Simulation summary

rVV10 predicts that WVS₃Se (P3m1) (at 2 GPa) has a mean atomic volume of 18.2 Å³/atom.
PBEsol predicts that CrRu$_{2}$TaN$_{4}$ (R3m, No. 160) has a mean atomic volume of 9.7 Å³/atom.
HSE06 gives NiTi$_{3}$Te$_{6}$ (R$\bar{3}$, No. 148) a mean atomic volume of 23.7 Å³/atom.
PBEsol predicts that TiZr$_{2}$HfO$_{8}$ (C222, No. 21) ((010)-plane biaxial strain: +1.5%) has a mean atomic volume of 13.5 Å³/atom.
MACE-MPA-0 (machine-learned potential) predicts that CsNaCd2P2 (P4mm) has a mean atomic volume of 28.9 Å³/atom.
PBEsol predicts that HfSi$_{6}$C$_{3}$Ge$_{4}$ (R3m, No. 160) has a mean atomic volume of 16.8 Å³/atom.
SevenNet-0 (machine-learned potential) predicts that SnPb$_{2}$STe$_{2}$ (I4/mmm, No. 139) has a mean atomic volume of 32.3 Å³/atom.
PET-OMat-S (machine-learned potential) predicts that VLuO$_{3}$ perovskite (under an applied pressure of 5 GPa) has a mean atomic volume of 11.0 Å³/atom.
PBEsol gives MoW$_{5}$ (C2/m, No. 12) ((100)-plane biaxial strain: +2.4%) a mean atomic volume of 16.1 Å³/atom.
mBEEF gives CsGeBiI$_{6}$ (P312, No. 149) a mean atomic volume of 51.4 Å³/atom.
HISS gives BaNi2Si (R3m) a mean atomic volume of 20.0 Å³/atom.
LDA predicts that NiCoHfSi$_{2}$ (Cccm, No. 66) has a mean atomic volume of 12.8 Å³/atom.
CHGNet 0.3.0 (machine-learned potential) predicts that Mo$_{3}$V$_{5}$ (P4/mmm, No. 123) (+1.2% axial strain in the [001] direction) has a mean atomic volume of 14.2 Å³/atom.
SevenNet-l3i5+D3(BJ) (machine-learned potential) predicts that InSbSe3 (Cmc21) has a mean atomic volume of 26.3 Å³/atom.
r2SCAN gives Zn$_{2}$Cd$_{2}$SeTe$_{3}$ (Fmm2, No. 42) a mean atomic volume of 30.2 Å³/atom.
BEEF-vdW gives Bi$_{3}$La$_{6}$PSe$_{2}$ (C2/m, No. 12) a mean atomic volume of 32.9 Å³/atom.
PET-OMat-S (machine-learned potential) gives Ni$_{5}$AgCo$_{2}$ (P2, No. 3) ((001)-plane biaxial strain: +1.5%) a mean atomic volume of 11.9 Å³/atom.
SevenNet-0 (machine-learned potential) gives beta-Ga$_{2}$Se$_{3}$ (Cc, No. 9) (+1% axial strain in the [010] direction) a mean atomic volume of 26.2 Å³/atom. In the lab, unstrained Ga2Se3 (Cc) shows a volume of 24.56 Å³/atom (diffraction).
r2SCAN gives V$_{3}$Se$_{4}$ (P$\bar{1}$, No. 2) (+1.5% axial strain in the [001] direction) (remark: doubtful: it relaxed to a cell whose proportions differ from the given one's by over 8%) a mean atomic volume of 19.7 Å³/atom. Experiment gives unstrained V3Se4 (C2/m) a volume of 18.24 Å³/atom (diffraction).
PBEsol gives PdFe$_{2}$Ti$_{3}$ (P4/mmm, No. 123) ((001)-plane biaxial strain: +3%) a mean atomic volume of 13.6 Å³/atom.
HSE06 gives Mg5S4Te (I-4) a mean atomic volume of 24.5 Å³/atom.
r2SCAN predicts that Ti2Pt3Rh3 (R-3m) has a mean atomic volume of 14.5 Å³/atom.
r2SCAN+rVV10 gives C6H7NO3 (P21/m) a mean atomic volume of 8.9 Å³/atom. Experiment gives C6H7NO3 (P21/m) a volume of 9.54 Å³/atom (200 K, diffraction).
MS0 predicts that Ni$_{2}$Te (P6$_{3}$/mmc, No. 194) has a mean atomic volume of 15.0 Å³/atom.
PBEsol gives lithium aluminum selenide (Cm, No. 8) a mean atomic volume of 22.8 Å³/atom.
r2SCAN gives SbGa3Se4Te2 (Cm) (+1.6% uniaxial strain along [100]) a mean atomic volume of 30.2 Å³/atom.
WC predicts that AlCuS$_{2}$ (Pmn2$_{1}$, No. 31) has a mean atomic volume of 18.4 Å³/atom. Measurements on AlCuS2 (I-42d) find a volume of 18.38 Å³/atom (diffraction).
HSE06 predicts that SnTi$_{2}$ (P6$_{3}$/mmc, No. 194) ((10$\bar{1}$0)-plane biaxial strain: -1.2%) has a mean atomic volume of 17.6 Å³/atom. Experiment gives unstrained SnTi2 (P63/mmc) a volume of 17.81 Å³/atom (diffraction).
r2SCAN gives InSc$_{6}$LaN$_{8}$ (C2/m, No. 12) a mean atomic volume of 12.6 Å³/atom.
r2SCAN gives Al$_{4}$Au$_{3}$La$_{2}$Ge (P$\bar{4}$m2, No. 115) (-3% axial strain in the [100] direction) a mean atomic volume of 20.5 Å³/atom.
PBEsol gives AgAuZr (I4mm, No. 107) a mean atomic volume of 18.3 Å³/atom.
PBEsol gives V$_{2}$NbTaPbO$_{11}$ (R3m, No. 160) a mean atomic volume of 15.1 Å³/atom.